Q: What does GGA-PBE give for spinel FeCr2S4 (space group Fd-3m) (remark: not the ground state)?
A: The total magnetic moment per atom is 1.4 μB/atom.
Experimentally, FeCr2S4 (Fd-3m) has a saturation moment per atom of 0.2686 μB (normal spinel, single crystal, 4.2 K, SQUID magnetometry).

Task: estimate the PBE+U result for MnBSbO5 (space group P3121).
Answer: total magnetic moment per atom 0.2 μB/atom

Q: What does PBE+U give for BaMnAsBi (space group I4/mmm)?
A: The total magnetic moment per atom is 0.0 μB/atom.

Task: estimate the GGA-PBE result for FeNi3B4 (space group Pm) (shear strain of +5.4% between the [010] and [001] directions).
Answer: total magnetic moment per atom 0.1 μB/atom

Task: estimate the GGA-PBE result for MnPO4 (space group Cmcm) (+1% biaxial strain parallel to (001)).
Answer: total magnetic moment per atom 0.7 μB/atom

Q: What does LDA give for RuCo5 (space group P-3m1) (-3.6% biaxial strain parallel to (0001))?
A: The total magnetic moment per atom is 1.2 μB/atom.

Task: estimate the r²SCAN result for Fe2PCl (space group P4mm) (at the lattice parameters of Mn2PCl).
Answer: total magnetic moment per atom 0.0 μB/atom

Task: estimate the GGA-PBEsol result for La2RuAlO6 (space group P4/mmm) (at a pressure of 5 GPa).
Answer: total magnetic moment per atom 0.1 μB/atom

Q: What does GGA-PBE give for LaCo2GeSi (space group P4/nmm)?
A: The total magnetic moment per atom is 0.1 μB/atom.

Q: What does r²SCAN give for MgNi2Mn2O8 (space group Cmce)?
A: The total magnetic moment per atom is 0.0 μB/atom.

Task: estimate the GGA-PBE result for MnFeCo2Pt2Ni2 (space group P4/mmm).
Answer: total magnetic moment per atom 1.4 μB/atom

Task: estimate the r²SCAN result for NaVFeF7 (space group Cmcm).
Answer: total magnetic moment per atom 0.0 μB/atom

Q: What does GGA-PBEsol give for Fe2CoPd3Ni2 (space group Amm2)?
A: The total magnetic moment per atom is 1.2 μB/atom.

Q: What does LDA give for NbVO4 (space group Cmmm)?
A: The total magnetic moment per atom is 0.3 μB/atom.

Task: estimate the WC result for Sr2CoTeO6 (space group I4/m).
Answer: total magnetic moment per atom 0.3 μB/atom

Task: estimate the GGA-PBEsol result for TiCrN2 (space group Imma).
Answer: total magnetic moment per atom 0.5 μB/atom

Task: estimate the WC result for CuMnP (space group P-62m).
Answer: total magnetic moment per atom 0.5 μB/atom

Task: estimate the WC+U result for hexagonal Gd2O3 (space group P-3m1) (+2% biaxial strain in the (0001) plane, other dimensions held).
Answer: total magnetic moment per atom 2.8 μB/atom

Task: estimate the BLYP result for Fe4CoPt5 (space group P4/mmm) (-2.25% uniaxial strain along [100]).
Answer: total magnetic moment per atom 1.5 μB/atom

Task: estimate the r²SCAN result for VMoSeTe3 (space group P3m1).
Answer: total magnetic moment per atom 0.2 μB/atom

Task: estimate the r²SCAN result for LiV2O4 spinel (-0.75% biaxial strain parallel to (001)).
Answer: total magnetic moment per atom 0.4 μB/atom

Task: estimate the GGA-PBEsol result for Li3Ni3AgO8 (space group R-3m) (+3% biaxial strain in the (0001) plane, other dimensions held).
Answer: total magnetic moment per atom 0.2 μB/atom

Q: What does GGA-PBE give for FeCoNi2B4 (space group Pmm2) (Pmm2 order with 40% unlike pairs)?
A: The total magnetic moment per atom is 0.2 μB/atom.

Task: estimate the GGA-PBEsol result for CoMnAs2 (space group Pmn21) (at a pressure of 8 GPa).
Answer: total magnetic moment per atom 0.2 μB/atom

Q: What does LDA give for BaMnPb2 (space group I4/mmm)?
A: The total magnetic moment per atom is 0.0 μB/atom.

Task: estimate the LDA result for MnNiP (space group P-62m) (+1.6% biaxial strain in the (0001) plane).
Answer: total magnetic moment per atom 0.8 μB/atom

Task: estimate the LDA result for CoPd (space group R-3m) (-1.5% uniaxial deformation along [0001]).
Answer: total magnetic moment per atom 1.1 μB/atom
In the lab, unstrained CoPd (alloy, Fm-3m) shows a saturation moment per atom of 1.165 μB (magnetic induction).

Task: estimate the LDA result for LuScMn2O6 (space group P-3m1).
Answer: total magnetic moment per atom 0.7 μB/atom

Q: What does PBE+U give for Cd2CoGeO5 (space group P21)?
A: The total magnetic moment per atom is 0.3 μB/atom.

Q: What does HSE give for spinel MnIn2O4 (-0.75% biaxial strain parallel to (001))?
A: The total magnetic moment per atom is 0.0 μB/atom.

Q: What does PBE+U give for MnSnF4 (space group C2/c)?
A: The total magnetic moment per atom is 0.0 μB/atom.

Task: estimate the PBE+U result for Rb2Mn3PdO6 (space group R3m).
Answer: total magnetic moment per atom 1.1 μB/atom